We ran PET-MAD-S 1.6 (machine-learned potential) on rhombohedral Mg6In8Ga (R-3, #148) and found that its V/N is 23.5 A^3/atom. We ran PET-MAD-S 1.6 (machine-learned potential) on monoclinic FrRbK2Br4 (P2/m, #10) and found that its V/N is 41.8 A^3/atom. We ran r²SCAN+D3(BJ) on Pt2S3Te (Pm) and found that its V/N is 20.1 A^3/atom. When cubic In6Ga2PtO8 (Fm-3m, #225) is calculated with PBEsol, the V/N is 14.8 A^3/atom. We ran r²SCAN+rVV10 on Ta2SnTe6 (C2/m) and found that its V/N is 29.2 A^3/atom. When orthorhombic CrB4 (Immm, #71) is calculated with HSE06, the V/N is 7.2 A^3/atom. Experiment gives it a volume of 7.45 Å³/atom (diffraction). When tetragonal Ti6MoCu (I4/mmm, #139) is calculated with MACE-MPA-0 (machine-learned potential), the V/N is 15.9 A^3/atom. We ran rigid-ion Morse (force field) on rhombohedral BaSnO3 (R-3c, #167) and found that its V/N is 14.0 A^3/atom. In experiments on BaSnO3 (Pm-3m), the volume is 13.87 Å³/atom (diffraction). We ran r2SCAN on Sr2In2O5 (C2/m) and found that its V/N is 14.8 A^3/atom. In the lab, Sr2In2O5 (Ima2) shows a volume of 15.46 Å³/atom (diffraction). We ran r2SCAN on orthorhombic CoSe2 (Pnnm, #58) and found that its V/N is 17.0 A^3/atom. Experiment gives CoSe2 (Pa-3) a volume of 16.76 Å³/atom (diffraction). We ran PBEsol on rhombohedral BaNi3 (R-3m, #166) and found that its V/N is 18.7 A^3/atom. When monoclinic Ga5AlPNAs4 (Cm, #8) is calculated with PBEsol, the V/N is 20.1 A^3/atom.